First-principles data

compound & symmetry & system & theory & remark & result & experimental value \\
\hline
AgInO$_{6}$Zr$_{2}$ & I$\bar{4}$2m, No. 121 & - & LDA+U & - & calculated band-gap energy 0.99 eV & - \\
GaAlSb2 & P3m1 & - & GGA-PBE & - & E$_{f}$ -0.17 eV atom⁻¹ & - \\
4H-CSi & - & +2.4% biaxial strain in the (0001) plane, other dimensions held & GW (G0W0 from PBEsol) & - & calculated band-gap energy 2.92 eV & unstrained CSi (4H, P63mc): band gap 3.3 eV (approximate) \\
ordered W$_{0.5}$Mo$_{0.5}$O$_{3}$ & Cmm2, No. 35 & started as Cmm2 (form 1) & GGA-PBEsol & doubtful & electron band mass 0.39 mₑ & - \\
Al$_{2}$InO$_{6}$Sc & R3, No. 146 & +2% biaxial strain in the (10-10) plane & GGA-PBEsol & - & electron band mass 0.40 mₑ & - \\
NiAs-type MgTe & - & - & GW (G0W0 from LDA) & - & calculated band-gap energy 1.44 eV & MgTe (phase not stated): band gap 3.5 eV (approximate value) \\
N$_{2}$TaV & P3m1, No. 156 & - & GGA-PBEsol & - & atomic volume 11.6 Å³/atom & - \\
HgSeTe$_{2}$Zn$_{2}$ & P3m1, No. 156 & - & WC & doubtful & Hill shear modulus 14.94 GPa; Hill Young's modulus E$_{H}$ 40.81 GPa; C$_{11}$ 72.24 GPa; C$_{12}$ 42.64 GPa; C$_{13}$ 35.58 GPa; C$_{33}$ 84.99 GPa & - \\
ordered In$_{0.25}$Ga$_{0.75}$Sb & P3m1, No. 156 & - & PET-MAD-S 1.6 (machine-learned potential) & - & Hill shear modulus 27.06 GPa; Hill Young's modulus E$_{H}$ 68.00 GPa; C$_{11}$ 86.01 GPa; C$_{12}$ 29.58 GPa; C$_{13}$ 21.74 GPa; C$_{33}$ 101.0 GPa & - \\
ordered Ge$_{0.2}$Si$_{0.8}$C & R3m, No. 160 & - & GGA-PBE & - & orientationally averaged effective hole mass (harmonic average) 0.583 mₑ & - \\
Cu$_{2}$O$_{2}$Pb & C2/c, No. 15 & -1.5% biaxial strain in the (010) plane & GGA-PBE & doubtful & orientationally averaged effective hole mass (harmonic average) 1.337 mₑ & - \\
β-ClCu & - & -0.8% uniaxial strain along [1-100] & GFN1-xTB (tight binding) & - & orientationally averaged effective hole mass (harmonic average) 2.644 mₑ; elastic strain energy 0.151 meV atom⁻¹; uniaxial stress σ (positive in tension) -0.286 GPa & unstrained ClCu (F-43m): hole mass 1.8 m_e (from exciton reduced and total masses, exciton spectroscopy) \\
GeSb$_{2}$Se$_{4}$ & - & sheet, +1% uniaxial strain in its plane, at right angles to a shortest lattice vector & HSEsol & - & calculated direct band gap 0.563 eV & - \\
Ba$_{2}$S$_{3}$Zn & Pnma, No. 62 & -1% biaxial strain in the (001) plane & PET-OMat-S (machine-learned potential) & - & atomic volume 27.2 Å³/atom & unstrained Ba2S3Zn (Pnma): volume 26.74 Å³/atom (diffraction) \\
S$_{5}$SeZn$_{6}$ & P$\bar{4}$m2, No. 115 & +4.5% uniaxial strain along [110] & Stillinger-Weber (force field) & - & atomic volume 20.6 Å³/atom & - \\
Cd$_{2}$MgO$_{4}$Zn & P3m1, No. 156 & - & PBE+U & doubtful: the gap is so narrow that the bands may be inverted & electron band mass 0.11 mₑ & - \\
AuSb$_{2}$ & Fm$\bar{3}$m, No. 225 & - & GGA-PBE & - & calculated density 8.998 g/cm³; average nearest-neighbor distance 2.978 angstrom; length of lattice vector a 6.876 angstrom; average Sb-site bond length (4 nearest neighbors) 2.978 angstrom & a = 6.656 Å (diffraction); AuSb2 (aurostibite, pyrite type, Pa-3): density 9.98 g/cm³ (synthetic material) \\
OSZr & F$\bar{4}$3m, No. 216 & - & GGA-PBE & - & E$_{f}$ -1.84 eV atom⁻¹ & - \\
wurtzite-derived N$_{2}$SiZn & - & - & mBJ & - & calculated band-gap energy 4.25 eV & - \\
Pt4SiGe3 & Pm & - & rSCAN & - & D(E) averaged from about 0.2 eV below to about 0.2 eV above E$_{F}$ 0.233 states/eV per atom & - \\
B6O & R-3m & -0.8% uniaxial strain along [1-100] & GGA-PBEsol & - & atomic volume 7.3 Å³/atom & unstrained B6O (R-3m): volume 7.34 Å³/atom (diffraction) \\
N$_{4}$Sn$_{3}$ & I$\bar{4}$3d, No. 220 & - & r²SCAN & doubtful: it includes the strain energy of another functional's geometry & E$_{f}$ 0.22 eV atom⁻¹ & - \\
CuAu-ordered In$_{0.5}$Al$_{0.5}$As & - & - & GGA-PBEsol & - & C$_{33}$ 90.21 GPa; C$_{44}$ 42.12 GPa; Poisson's ratio (Voigt–Reuss–Hill average) 0.284; theoretical Vickers hardness (H$_{v}$, empirical model) 4.867 GPa; longitudinal sound velocity v$_{l}$ (polycrystalline) 4.731 km s⁻¹; S-wave velocity of the polycrystalline material 2.600 km s⁻¹ & - \\
ordered WSe$_{1.75}$Te$_{0.25}$ & P3m1, No. 156 & -1.5% biaxial strain in the (0001) plane & GFN1-xTB (tight binding) & - & orientationally averaged effective hole mass (harmonic average) 0.694 mₑ; elastic strain energy 5.495 meV atom⁻¹; average in-plane normal stress (+ tensile, − compressive) -3.217 GPa & - \\